Computed values

Compound	Symmetry	Case	experiment	Functional	Remark	Result
SSeSn	P2₁/m, No. 11	-	-	B3PW91	-	calculated minimum direct energy gap 2.004 eV
AgKO₄Y₂	C2/m, No. 12	-0.8% (010) biaxial strain	-	GGA-PBEsol	-	cell parameter a 11.69 angstrom; b lattice parameter 3.445 angstrom; length of lattice vector c 5.919 angstrom; ρ 5.503 g/cm³; mean nearest-neighbour (NN) spacing 2.338 angstrom; shortest Ag–neighbor distance in the first coordination shell 2.625 angstrom
L10 iron platinum	-	-	-	GGA-PBE	-	lowest ω_opt(Γ) (< 0 if imaginary) 156.7 cm-1
InB2N3	Cmc21	+1.5% biaxial strain in the (100) plane, other dimensions held	-	GGA-PBEsol	-	calculated minimum direct energy gap 0.551 eV
rhombohedral barium titanate	-	-	-	WC	doubtful	directionally averaged hole effective mass (harmonic mean) 1.185 m₀
cesium tin(IV) iodide double perovskite	-	-	volume = 43.67 Å³/atom (293 K, diffraction)	PET-MAD-S 1.6 (machine-learned potential)	-	atomic volume 44.9 A^3/atom
platinum dibismuthide	P-3m1, No. 164	P-3m1 starting geometry	-	GGA-PBE	-	formation enthalpy -0.17 eV atom⁻¹
Ge₂LaMn₂	I4/mmm, No. 139	spins antiparallel between neighbouring (110) planes	-	GGA-PBEsol	-	calculated band gap 0.00 eV